compound & symmetry & system & theory & remark & result & lab value \\
\hline
MgNb$_{2}$O$_{6}$ & #162 & - & PBEsol & doubtful & hole effective mass (harmonic mean over directions) 1.393 m₀ & - \\
AgScS$_{2}$ & #156 & - & WC & - & hole effective mass (harmonic mean over directions) 0.434 m₀ & - \\
KBrI6 & R-3m & - & r2SCAN & - & hole effective mass (harmonic mean over directions) 1.752 m₀ & - \\
Sr2BiSbO4BrCl & Pm & at 2 GPa & WC & - & hole effective mass (harmonic mean over directions) 1.387 m₀ & - \\
Li$_{2}$BeSnSe$_{4}$ & #82 & - & GLLB-SC & - & hole effective mass (harmonic mean over directions) 0.638 m₀ & - \\
ZnMn$_{2}$TiO$_{6}$ & #146 & +1.5% biaxial strain in the (0001) plane & r2SCAN & doubtful & hole effective mass (harmonic mean over directions) 3.414 m₀ & - \\
anatase TiO$_{2}$ & #141 & - & GLLB-SC & - & hole effective mass (harmonic mean over directions) 1.794 m₀ & hole mass = 0.8 m_e (anatase) \\
B$_{8}$N$_{2}$AsP$_{3}$Sb$_{2}$ & #5 & - & LDA & doubtful & hole effective mass (harmonic mean over directions) 0.455 m₀ & - \\
CaN$_{6}$ & #70 & -1.2% biaxial strain in the (100) plane & LMBJ & doubtful & hole effective mass (harmonic mean over directions) 4.073 m₀ & - \\
C$_{9}$H$_{5}$N & #2 & at 4 GPa & HLE16 & doubtful & hole effective mass (harmonic mean over directions) 2.920 m₀ & - \\
Mg2PbBe2Te5 & R3m & - & r2SCAN & - & hole effective mass (harmonic mean over directions) 0.853 m₀ & - \\
InSbF6 & C2/m & +1.5% uniaxial strain along [100] & PBEsol & doubtful & hole effective mass (harmonic mean over directions) 1.181 m₀ & - \\
Ag2ZnSiO4 & I-4 & - & SCAN & doubtful & hole effective mass (harmonic mean over directions) 2.382 m₀ & - \\
Cu2ZnSnS4 & I-4 & at 8 GPa & PBEsol & - & hole effective mass (harmonic mean over directions) 0.234 m₀ & - \\
AgCa$_{2}$GaTe$_{4}$ & #121 & - & r2SCAN & - & hole effective mass (harmonic mean over directions) 2.326 m₀ & - \\
C$_{5}$H$_{8}$Se$_{3}$ & #15 & on the lattice of C5H8Te3 & r2SCAN+D3(BJ) & doubtful & hole effective mass (harmonic mean over directions) 2.950 m₀ & - \\
Hg3Mg5S7Se & P3m1 & - & r2SCAN & - & hole effective mass (harmonic mean over directions) 0.464 m₀ & - \\
MoSe2 & P-6m2 & at 0.5 GPa & rev-vdW-DF2 & - & hole effective mass (harmonic mean over directions) 1.324 m₀; median of the optical transition energies 3.572 eV & MoSe2 (P63/mmc): hole mass = 0.6 m_e (monolayer, 80 K, micro-ARPES) \\
C$_{10}$H$_{8}$Br$_{2}$F$_{2}$N$_{2}$Pt & #2 & at 0.5 GPa & r2SCAN+rVV10 & doubtful & hole effective mass (harmonic mean over directions) 4.052 m₀ & - \\
YbBiO4 & I41/amd & on the lattice of YbVO4 & r2SCAN & 4f levels left out & hole effective mass (harmonic mean over directions) 0.380 m₀ & - \\
C$_{6}$N$_{4}$ & #14 & -0.8% biaxial strain in the (010) plane & rev-vdW-DF2 & doubtful & hole effective mass (harmonic mean over directions) 1.939 m₀ & - \\
BeCdHgS$_{3}$ & #8 & - & TASK & - & hole effective mass (harmonic mean over directions) 0.498 m₀ & - \\
Cu3VSe2Te2 & R3m & - & PBEsol & - & hole effective mass (harmonic mean over directions) 0.466 m₀; energy relative to the ordered Cmm2 structure 3.425 meV/atom & - \\
BaPbHgO$_{2}$Cl$_{2}$ & #8 & on the lattice of BaPbHgO2Br2 & r2SCAN & doubtful & hole effective mass (harmonic mean over directions) 2.471 m₀ & - \\
SnPb$_{5}$SeTe$_{5}$ & #8 & - & TPSS & doubtful & hole effective mass (harmonic mean over directions) 0.198 m₀ & - \\
Bi2S2Se & R-3m & - & rMS-RPBEl & - & hole effective mass (harmonic mean over directions) 0.413 m₀ & - \\
Ga2TeS & R3m & - & r2SCAN+D3(BJ) & - & hole effective mass (harmonic mean over directions) 0.424 m₀ & - \\
Cs$_{2}$ZnSi & #63 & -3% biaxial strain in the (001) plane, other dimensions held & PBEsol & - & hole effective mass (harmonic mean over directions) 0.365 m₀; strain energy 8.095 meV/atom; average in-plane normal stress (+ tensile, − compressive) -1.310 GPa & - \\
La$_{3}$Ag$_{3}$Bi$_{4}$ & #220 & - & EV93 & - & hole effective mass (harmonic mean over directions) 0.440 m₀ & - \\
β-berlinite (AlPO$_{4}$) & - & -2% biaxial strain in the (0001) plane & r2SCAN & doubtful & hole effective mass (harmonic mean over directions) 2.516 m₀ & - \\
Li$_{2}$GeTe$_{3}$ & #9 & - & HSE12 & - & hole effective mass (harmonic mean over directions) 0.687 m₀ & - \\
InGa$_{4}$P$_{2}$As$_{3}$ & #44 & -4.5% biaxial strain in the (001) plane, other dimensions held & r2SCAN & - & hole effective mass (harmonic mean over directions) 0.198 m₀; strain energy 55.16 meV/atom; average in-plane normal stress (+ tensile, − compressive) -9.401 GPa & - \\